DFT results

crystal	space group	system	method	remark	calculated band-gap energy [eV]	measured
LuNbSe4	P-6m2	+0.5% biaxial strain in the (0001) plane	r2SCAN+D3(BJ)	-	0.00	-
rhombohedral perovskite LaGaO3	-	+1.5% equibiaxial strain in (0001)	HSE06	-	5.22	unstrained LaGaO3 (orthorhombic perovskite, Pnma): band gap 4.4 eV
monoclinic Cd2 Mg1 O6 Zn3	#8	+1.2% equibiaxial strain in (100)	mBJ	-	2.26	-
tetragonal B1 In1 Sb2	#115	-	revTPSS	-	0.00	-
monoclinic Hf1 O7 Si1 Y2	#8	-	PBE	-	4.81	-
rhombohedral Al7 Te10	#155	+0.5% equibiaxial strain in (10-10)	PBEsol	doubtful: the k-points may have missed a band edge, or a crossing of bands	1.43	-
tetragonal Cu1 O4 Sn3	#99	ε_biax = +1.6% in the (001) plane, all other strains zero	r2SCAN+rVV10	-	0.00	-
trigonal ordered Cd0.5Zn0.5S0.5Se0.5	#156	-	PBE	-	0.58	Cd0.5Zn0.5S0.5Se0.5 (wurtzite, P63mc): band gap 2.45 eV (film, 300 K, optical transmission)
CdZnS2	P3m1	-	B3LYP	-	2.74	-
CuAg2Sn	Fm-3m	on the lattice of LiAg2Sn	LDA+SOC	-	0.00	-
trigonal Al1 Hf1 N3 Zr1	#156	with the lattice vectors of HfZrCrN3	LDA	-	0.00	-
TiTaS2Te2	-	sheet, on the lattice of HfTaS2Te2	PBEsol	-	0.00	-